Calculated properties

Compound & Symmetry & System & Theory & Remark & Result & experimental value \\
\hline
Ga$_5$P$_3$Sb$_2$ & I$\bar{4}$m2 & - & PBEsol & - & V/N 23.2 Å³/atom & - \\
TiGaSi & Cmcm & - & CHGNet 0.3.0 (machine-learned potential) & - & frequency of the lowest Γ-point optical mode (negative values denote imaginary frequencies) 77.22 cm-1 & - \\
Ta$_2$Pd$_3$Ag & P4mm & - & r2SCAN & - & ρ × λ parallel to the c axis 40.37 10⁻¹⁶ Ω m² & - \\
K$_2$NaSb & F$\bar{4}$3m & - & HSE06 & - & V/N 33.6 Å³/atom & - \\
BaSrAu$_2$Ga$_2$Sn$_4$ & Amm2 & - & HSE06 & - & frequency of the lowest Γ-point optical mode (negative values denote imaginary frequencies) 47.18 cm-1 & - \\
InGaAl₂N₄ & P4̄2m & +2% biaxial strain in the (001) plane & r2SCAN+SOC & - & computed minimum direct energy gap 2.317 eV & - \\
CuGaCl$_4$ & I$\bar{4}$ & biaxially strained by +1% in the (001) plane & MS2 & - & computed band gap E$_g$ 2.28 eV & - \\
calcite-type SrCO$_3$ & - & - & SCAN+rVV10 & - & V/N 14.2 Å³/atom & SrCO3 (Pnma): volume = 12.95 Å³/atom (diffraction) \\
Cd$_5$S$_4$Te & P3m1 & lattice parameters set to Hg$_5$S$_4$Te values & MACE-MPA-0 (machine-learned potential) & - & frequency of the lowest Γ-point optical mode (negative values denote imaginary frequencies) 14.98 cm-1 & - \\
Ti$_3$Ru$_3$BP$_2$ & P$\bar{6}$2m & - & r2SCAN & - & density of states within about 0.2 eV of the Fermi energy 0.629 states/eV per atom & - \\
PbHgSTe & Cm & - & r2SCAN0 & doubtful & computed minimum direct energy gap 2.000 eV & - \\
Si$_2$Ge$_3$C & Imm2 & biaxially strained by +0.5% in the (001) plane & r2SCAN & - & V/N 18.0 Å³/atom & - \\